RbCoF3 (Pm-3m) by DFT-PBE (remark: the highest polar mode's) => TO phonon at Γ 326 cm⁻¹
phenakite-type MoLi2O4 by LAK => volume 13.4 Å³ per atom [lab value: volume 13.49 Å³/atom (150 K, diffraction)]